DFT results

Formula, Space group, Case, Functional, Remark, Result, experiment
InAgCs2Cl6 double perovskite, -, "neutral In_i, 30-atom cell, from the pure elements", DFT (PBEsol), -, formation enthalpy 1.69 eV, -
NbTaLi2O6, "R3, #146", -, MS2, -, m_h* (harmonic average over directions) 1.917 mₑ, -
rutile GeO2, P42/mnm, "(110) surface, 6.3 Å film", DFT (r2SCAN), -, mean nearest-neighbour (NN) spacing 1.813 angstrom; extent of the slab's atomic coordinates along the surface normal 5.835 angstrom; closest atom–atom distance 1.777 angstrom, -
(010)-oriented Al6FeMo surface, "C2/m, #12", 5.5 Å film, DFT (PBEsol), doubtful, WF 4.48 eV, -
ordered W0.5Mo0.5Se2, "Pmma, #51", "neutral V_Se (next to 2 Mo and 1 W), 24-atom cell", rVV10, -, calculated largest E_g near the Fermi energy 0.355 eV; calculated energy separation between the highest filled and lowest empty states 0.355 eV, "W0.5Mo0.5Se2 (monolayer, P63/mmc): optical gap 1.57 eV (monolayer, 300 K, photoluminescence)"
PtS2, "P-3m1, #164", "nanosheet, 1 layer", HSE03, -, ionization energy 6.97 eV, -
(0001)-oriented β-Ge3N4 surface, "P63/m, #176", 7.7 Å film, PET-MAD-S 1.6+D3(BJ) (machine-learned potential), -, surface energy 2.46 J m⁻², -
Fe3N, "P6322, #182", "neutral V_Fe, 24-atom cell, Fe-rich", MACE-MPA-0 (machine-learned potential), -, formation enthalpy 1.14 eV, -